[HSE06] hafnium titanate (100) surface (space group C2, #5), 4.8 Å thick: calculated Eg (direct) = 5.609 eV
[HSE03] 1T-tin(IV) selenide, isolated sheet, number of layers: 2: calculated Eg (direct) = 1.403 eV [experiment: bulk SnSe2 (CdI2 type, P-3m1): smallest direct gap 1.62 eV (single crystal, 300 K, forbidden direct transitions, optical absorption edge)]
[r2SCANh] Sc2AlN3 (110) surface (space group I4/mmm, #139), 4.4 Å thick: calculated Eg (direct) = 2.235 eV
[LDA] ZrTiO4 (space group Pmma): calculated Eg (direct) = 2.171 eV [experiment: ZrTiO4 (alloy, Pbcn): band gap 3.65 eV (diffuse reflectance at room temperature)]
[PBEsol] SrCaTi2O6 (space group I-42m), (100) surface, 10.8 Å film: calculated Eg (direct) = 2.639 eV
[r²SCAN] γ-TeO2 (space group P212121): calculated Eg (direct) = 3.500 eV [experiment: TeO2 (alpha-TeO2 (paratellurite), P41212): smallest direct gap 3.79 eV (powder, diffuse reflectance spectroscopy)]
[r2SCAN+rVV10] antimony(III) selenide (space group Pnma, #62): calculated Eg (direct) = 1.000 eV [experiment: smallest direct gap 1.22 eV]
[HSE06@PBE] wurtzite aluminium nitride (10-10) surface, 8.1 Å thick: calculated Eg (direct) = 3.916 eV [experiment: bulk AlN (2H, P63mc): band gap 6.2 eV (direct)]
[HSE06@PBE] barium diselenide (space group C2/c, #15): calculated Eg (direct) = 1.692 eV
[PBE] CaCd2As2 (space group P-3m1, #164): calculated Eg (direct) = 0.179 eV
[HSE06@PBE] hafnium dioxide, (001) thin film, approximately 8 Å thick, with Si on the outermost Hf sites: calculated Eg (direct) = 5.344 eV
[r²SCAN] GaAlPSb (space group R3m, #160): calculated Eg (direct) = 0.735 eV
[HSEsol] GeSSe (space group P3m1), sheet, 4 layers (remark: doubtful: the step to a band edge, which was taken from another method's bands, may not hold here): calculated Eg (direct) = 0.809 eV
[PBE] Zn3SSeTe (space group P3m1), (11-20) surface, 8.2 Å film: calculated Eg (direct) = 1.794 eV
[PBEsol] baddeleyite-type NbNO (010) surface, 5.0 Å thick: calculated Eg (direct) = 0.951 eV [experiment: NbNO (P21/c): band gap 2.1 eV (film)]
[r²SCAN] MgCdHgTe3 (010) surface (space group Imm2, #44), 6.9 Å thick: calculated Eg (direct) = 1.654 eV
[HSE06@PBE] ZnCl2 (space group R-3m), sheet, 1 layer: calculated Eg (direct) = 6.065 eV
[r2SCAN+D3(BJ)] InAlPSb (11-20) surface (space group P3m1, #156), 8.5 Å thick: calculated Eg (direct) = 1.505 eV
[PBE] K2Au2GeSe4, (010) thin film, around 10 Å in thickness, indices relative to the ordered structure's axes, outermost Se exchanged for Te: calculated Eg (direct) = 1.342 eV
[HSE06@PBE] Mo2Se3Te (space group Cm, #8): calculated Eg (direct) = 1.525 eV [experiment: Mo2Se3Te (alloy, P63/mmc): optical gap 1.42 eV (1 layer, photoluminescence peak)]
[PBE0@PBE] CdZnSSe (11-20) surface (space group R3m, #160), 6.1 Å thick: calculated Eg (direct) = 3.533 eV [experiment: Cd0.5Zn0.5S0.5Se0.5 (wurtzite, P63mc): band gap 2.45 eV (film, 300 K, optical transmission)]
[HSE06@PBE] Ga2PAs (100) surface (space group Pmn21, #31), 3.9 Å thick: calculated Eg (direct) = 2.452 eV [experiment: GaP0.5As0.5 (alloy, F-43m): smallest direct gap 2.04 eV (polycrystal, 1e+17 carriers per cm³, 300 K, electroreflectance)]
[HSE06@PBE] wurtzite indium(III) phosphide (11-20) surface (space group P63mc, #186), 4.2 Å thick: calculated Eg (direct) = 2.696 eV [experiment: InP (P63mc): band gap 1.42 eV (nanostructure, 300 K, photoluminescence)]
[HSE06@PBE] GaAl2As3 (space group Imm2, #44): calculated Eg (direct) = 2.205 eV